DFT results

HfPtS$_2$Te$_2$, two-dimensional crystal, uniaxial ε = -0.75% along the shortest lattice translation by DFT-PBEsol (remark: doubtful) -> electronic DOS in a window of about ±0.2 eV centered on the Fermi energy 0.265 states/eV per atom
rocksalt HfC by DFT-PBE -> electronic DOS in a window of about ±0.2 eV centered on the Fermi energy 0.140 states/eV per atom, Voigt–Reuss–Hill shear modulus 184.1 GPa, aggregate Young's modulus Y (VRH) 440.6 GPa, elastic stiffness constant C$_{11}$ 512.3 GPa, elastic stiffness constant C$_{12}$ 107.2 GPa, elastic stiffness constant C$_{44}$ 172.6 GPa; vs measured: shear modulus 179 GPa (ceramic, 298 K, self-bonded sintered compact), Young's modulus 424.4 GPa (298 K, density 11.94 g/cm3), C11 500 GPa, C12 114 GPa (B1 NaCl, 298 K), C44 180 GPa (B1 NaCl, 298 K)
tetragonal WSi$_2$, uniaxially strained by +1.2% along [110] by LDA+SOC -> electronic DOS in a window of about ±0.2 eV centered on the Fermi energy 0.087 states/eV per atom
LaBiFe$_2$O$_6$ in R32, No. 155, magnetic ordering: ferromagnetic by DFT-PBEsol -> electronic DOS in a window of about ±0.2 eV centered on the Fermi energy 0.582 states/eV per atom, spin polarization around the Fermi energy -62.25 %, maximum spin magnetic moment on a single atom 2.571 μB
Li2CuBi in Fm-3m, at 12 GPa by DFT-PBEsol -> electronic DOS in a window of about ±0.2 eV centered on the Fermi energy 0.285 states/eV per atom, average v$_F$ 8.247 10⁵ m/s
Ba2Si3Ge in Imm2, +3% uniaxial strain along [010], other dimensions held by DFT-PBEsol -> electronic DOS in a window of about ±0.2 eV centered on the Fermi energy 0.329 states/eV per atom, strain energy 5.145 meV atom⁻¹, uniaxial stress (tension positive) 2.189 GPa
InBNAs in R3m, No. 160 by DFT (LDA) -> electronic DOS in a window of about ±0.2 eV centered on the Fermi energy 0.039 states/eV per atom
Ti$_3$Co$_3$Ge$_2$Si in P-6, No. 174, ε$_{biax}$ = +0.75% in the (10-10) plane by WC -> electronic DOS in a window of about ±0.2 eV centered on the Fermi energy 0.768 states/eV per atom
Li$_2$Br$_3$ in R-3c, No. 167 by DFT (r2SCAN) -> electronic DOS in a window of about ±0.2 eV centered on the Fermi energy 1.009 states/eV per atom
CoPd$_2$Ni in Pmm2, No. 25 by DFT-PBE -> electronic DOS in a window of about ±0.2 eV centered on the Fermi energy 1.026 states/eV per atom, average v$_F$ 3.061 10⁵ m/s, spin polarization around the Fermi energy -72.14 %, maximum spin magnetic moment on a single atom 1.952 μB
TaSe$_2$, two-dimensional crystal by DFT (LDA) -> electronic DOS in a window of about ±0.2 eV centered on the Fermi energy 0.616 states/eV per atom
fcc La in Fm-3m, No. 225 by DFT (r2SCAN) (remark: doubtful) -> electronic DOS in a window of about ±0.2 eV centered on the Fermi energy 1.847 states/eV per atom
ZnInAl in P4mm, No. 99 by DFT (LDA) -> electronic DOS in a window of about ±0.2 eV centered on the Fermi energy 0.351 states/eV per atom
NbV in Cmmm, No. 65, ε$_{biax}$ = +2.4% in the (010) plane by DFT-PBEsol -> electronic DOS in a window of about ±0.2 eV centered on the Fermi energy 1.691 states/eV per atom, average v$_F$ 3.902 10⁵ m/s, average in-plane stress (tensile positive) 3.962 GPa
In$_4$Te$_3$ in R-3m, No. 166 by PBE+D3(BJ) -> electronic DOS in a window of about ±0.2 eV centered on the Fermi energy 0.469 states/eV per atom
NiRu in Pm-3m, No. 221, external pressure of 1.5 GPa by DFT-PBE -> electronic DOS in a window of about ±0.2 eV centered on the Fermi energy 1.178 states/eV per atom, average v$_F$ 4.160 10⁵ m/s
TaNbCN in R3m, No. 160 by DFT-PBE -> electronic DOS in a window of about ±0.2 eV centered on the Fermi energy 0.293 states/eV per atom, average v$_F$ 7.785 10⁵ m/s
Ti2V2Si3Ge in Pmm2, +3% uniaxial strain along [001], other dimensions held by DFT-PBEsol -> electronic DOS in a window of about ±0.2 eV centered on the Fermi energy 0.689 states/eV per atom, strain energy 10.13 meV atom⁻¹, uniaxial stress (tension positive) 7.433 GPa
LiPbN in P42/mmc, at 3 GPa by RPBE -> electronic DOS in a window of about ±0.2 eV centered on the Fermi energy 0.242 states/eV per atom
TaVS$_5$ in I4mm, No. 107 by TPSS -> electronic DOS in a window of about ±0.2 eV centered on the Fermi energy 0.557 states/eV per atom
LiAuCuAl in F-43m, No. 216 by DFT-PBEsol -> electronic DOS in a window of about ±0.2 eV centered on the Fermi energy 0.260 states/eV per atom, average v$_F$ 11.79 10⁵ m/s
Mn2Fe3Ni3 in Pmm2 by DFT-PBEsol (remark: doubtful) -> electronic DOS in a window of about ±0.2 eV centered on the Fermi energy 1.062 states/eV per atom, spin polarization around the Fermi energy 12.40 %, maximum spin magnetic moment on a single atom 2.328 μB
AgCu$_2$Sn in P-6m2, No. 187 by DFT (r2SCAN) -> electronic DOS in a window of about ±0.2 eV centered on the Fermi energy 0.337 states/eV per atom, average v$_F$ 9.119 10⁵ m/s
Hg$_5$S$_4$Se in Immm, No. 71 by DFT (LDA) (remark: doubtful) -> electronic DOS in a window of about ±0.2 eV centered on the Fermi energy 0.405 states/eV per atom
RhCo2 in P-3m1 by WC -> electronic DOS in a window of about ±0.2 eV centered on the Fermi energy 1.054 states/eV per atom, spin polarization around the Fermi energy -6.48 %, maximum spin magnetic moment on a single atom 1.697 μB
LaZn2 in P6/mmm, at 4 GPa by PW91 -> electronic DOS in a window of about ±0.2 eV centered on the Fermi energy 0.706 states/eV per atom, average v$_F$ 4.572 10⁵ m/s
VFe$_2$Be in Fm-3m, No. 225 by TPSS -> electronic DOS in a window of about ±0.2 eV centered on the Fermi energy 0.794 states/eV per atom, average v$_F$ 2.401 10⁵ m/s, spin polarization around the Fermi energy -72.77 %, maximum spin magnetic moment on a single atom 0.582 μB
Pt4SiGe3 in Pm, +3% biaxial strain in the (100) plane, other dimensions held by optB88-vdW -> electronic DOS in a window of about ±0.2 eV centered on the Fermi energy 0.347 states/eV per atom, strain energy 24.54 meV atom⁻¹, average in-plane stress (tensile positive) 6.954 GPa
Ir$_2$Au$_2$Ga$_3$Al$_3$ in Pm, No. 6, uniaxially strained by +1.6% along [001] by rSCAN -> electronic DOS in a window of about ±0.2 eV centered on the Fermi energy 0.195 states/eV per atom
CsCl-type LuIr by WC (remark: doubtful) -> electronic DOS in a window of about ±0.2 eV centered on the Fermi energy 0.204 states/eV per atom, average v$_F$ 2.283 10⁵ m/s
AlB$_2$P$_2$As in P3m1, No. 156 by DFT (r2SCAN) -> electronic DOS in a window of about ±0.2 eV centered on the Fermi energy 0.092 states/eV per atom
MgZnCu in Imma, No. 74, +3.6% strain along [100], no Poisson relaxation by DFT (LDA) -> electronic DOS in a window of about ±0.2 eV centered on the Fermi energy 0.242 states/eV per atom